{"compound": "GaAlO₃", "space_group": "#148", "system": "-1.2% biaxial strain in the (10-10) plane", "method": "DFT-PBE", "energy relative to the unstrained cell [meV/atom]": 3.472, "mean in-plane stress, positive in tension [GPa]": -4.837}
{"compound": "AgAl", "space_group": "#187", "method": "revPBE+D3(BJ)+SOC", "density of states within about 0.2 eV of the Fermi level [states/eV per atom]": 0.230, "mean Fermi velocity [10⁵ m/s]": 9.863}
{"compound": "SnZnO₂", "space_group": "#99", "system": "at 6 GPa", "method": "rVV10", "remark": "doubtful", "hole mass (harmonic mean over directions) [m_e]": 0.527}
{"compound": "Bi₂RuFeO₆", "space_group": "#146", "system": "-1.5% uniaxial strain along [0001]", "method": "DFT-PBE", "mean transverse strain [%]": 0.326}
{"compound": "La₂FeScO₆", "space_group": "#148", "system": "+1.5% uniaxial strain along [0001]", "method": "DFT-PBE", "remark": "doubtful: the run may have ended in a false, metastable or unconverged electronic or spin state", "mean transverse strain [%]": -0.430}
{"compound": "GaScAl₂O₆", "space_group": "#44", "method": "HSEsol", "calculated band gap [eV]": 4.41}
{"compound": "Hf₂SnGeO₈", "space_group": "#65", "system": "+0.75% biaxial strain in the (010) plane", "method": "DFT-PBEsol", "hole mass (harmonic mean over directions) [m_e]": 1.728, "energy relative to the unstrained cell [meV/atom]": 2.206, "mean in-plane stress, positive in tension [GPa]": 4.409}
{"compound": "zinc-blende BP", "space_group": "F-43m", "method": "DFT-r2SCAN", "volume [Å³/atom]": 11.7, "observed": "volume 11.68 Å³/atom (diffraction)"}
{"compound": "LuCeSn6", "space_group": "P4/mmm", "method": "SevenNet-0 (machine-learned potential)", "formation energy [eV/atom]": -0.45}
{"compound": "Ba3ZrTi2O9", "space_group": "Pmm2", "system": "+2% uniaxial strain along [001]", "method": "rev-vdW-DF2", "mean electron effective mass [m_e]": 0.71}
{"compound": "Nb₃WS₄Se₄", "system": "atomically thin sheet", "method": "DFT (LDA)", "mean distance to the nearest neighbour [Å]": 2.453, "height between the outermost atoms [Å]": 3.337, "lattice constant a [Å]": 6.620, "mean distance from the Nb site to its 6 nearest neighbours [Å]": 2.506}
{"compound": "Th₂N₂S", "space_group": "#139", "method": "mBJ", "mean electron effective mass [m_e]": 1.22}
{"compound": "W₅Ge₃", "space_group": "#193", "method": "DFT-r2SCAN", "formation energy [eV/atom]": 0.34}
{"compound": "Sc₂AlGaO₆", "space_group": "#146", "system": "+3.6% biaxial strain in the (0001) plane", "method": "DFT (LDA)", "calculated smallest direct gap [eV]": 3.553}
{"compound": "TiGeO4", "space_group": "Cmmm", "system": "on the lattice of HfGeO4", "method": "HSE03", "calculated band gap [eV]": 2.27}
{"compound": "Sn2CdZnO4", "space_group": "P4/mmm", "method": "PW91", "remark": "doubtful: it includes the strain energy of another functional's geometry", "formation energy [eV/atom]": -0.87}
{"compound": "SnMoS₄", "space_group": "#187", "method": "rev-vdW-DF2", "volume [Å³/atom]": 20.0}
{"compound": "HfGe₃Si₂N₈", "space_group": "#5", "method": "PET-MAD-S 1.6 (machine-learned potential)", "shear modulus (Hill average) [GPa]": 90.61, "Young's modulus (Hill average) [GPa]": 231.9}
{"compound": "Ti₄AgCu₃", "space_group": "#38", "method": "DFT-PBEsol", "longest distance from Ag to its first shell of neighbours [Å]": 2.738}
{"compound": "ordered Mo₀.₅W₀.₅S₂", "space_group": "#187", "method": "DFT-r2SCAN", "calculated smallest direct gap [eV]": 1.653, "observed": "Mo0.5W0.5S2 (alloy, P63/mmc): smallest direct gap 1.92 eV (80 K, reflectance)"}
{"compound": "BFO", "space_group": "#161", "system": "-0.5% biaxial strain in the (0001) plane", "method": "DFT-r2SCAN", "remark": "not the ground state", "net magnetic moment [μB/atom]": 0.93, "observed": "BiFeO3 (perovskite): saturation moment per atom 0.01 μB (in a saturating field, 5 K, weak ferromagnetism of canted antiferromagnet, epitaxial film, SQUID magnetometry)"}
{"compound": "ordered Cd₀.₂₅Zn₀.₇₅O", "space_group": "#121", "method": "MACE-MPA-0 (machine-learned potential)", "volume [Å³/atom]": 13.4}
{"compound": "ordered In₀.₈Al₀.₂P", "space_group": "#82", "method": "PW91", "volume [Å³/atom]": 25.6}
{"compound": "GePb₃C₃Sn", "space_group": "#6", "system": "-1% biaxial strain in the (100) plane", "method": "DFT-PBEsol", "volume [Å³/atom]": 20.4}